Computed values

Crystal & Space group & System & measured & Theory & Remark & Calculated minimum direct energy gap [eV] \\
\hline
SiGe & I-4m2, No. 119 & (001)-plane biaxial strain: -2.4%, cell clamped out of plane & - & GFN1-xTB (tight binding) & doubtful: the gap is so narrow that the bands may be crossed or inverted & 0.409 \\
InAlPAs & P3m1, No. 156 & - & - & r²SCAN & - & 1.252 \\
GaInPSb & R3m, No. 160 & - & - & HSE06 & - & 0.755 \\
AlB2N3 & Cm, No. 8 & at 3 GPa & - & HSE06@PBE & - & 4.791 \\
AgNO3 (silver nitrate) & R-3c, No. 167 & - & - & PBE+D3(BJ) & - & 1.887 \\
Ba3In2O6 & I4/mmm, No. 139 & ε_biax = -1.6% in the (100) plane & - & r²SCAN & - & 1.931 \\
SnSi5 & C2/m, No. 12 & ε_biax = +3% in the (100) plane & - & revPBE & - & 0.438 \\
TiSnS4 & P-3m1, No. 164 & - & - & GW (G0W0@PBE) & - & 1.596 \\
MgGeN2 (magnesium germanium nitride) & R-3m, No. 166 & ε_biax = -1% in the (0001) plane & MgGeN2 (Pna21): band gap 4.28 eV (film, optical transmittance) & HSE06@PBE & - & 4.251 \\
In5Al3N8 & C2/m, No. 12 & ε_biax = -0.5% in the (010) plane & - & HSE06@PBE & - & 2.439 \\
GaAl3As4 & Amm2, No. 38 & - & Ga0.25Al0.75As (alloy, F-43m): smallest direct gap 2.42 eV (300 K, Schottky barrier photoresponse) & GW (G0W0@PBE) & - & 1.929 \\
HgCdSe2 & P6_3mc, No. 186 & keeping the HgZnSe2 lattice & - & HSE06 & - & 0.814 \\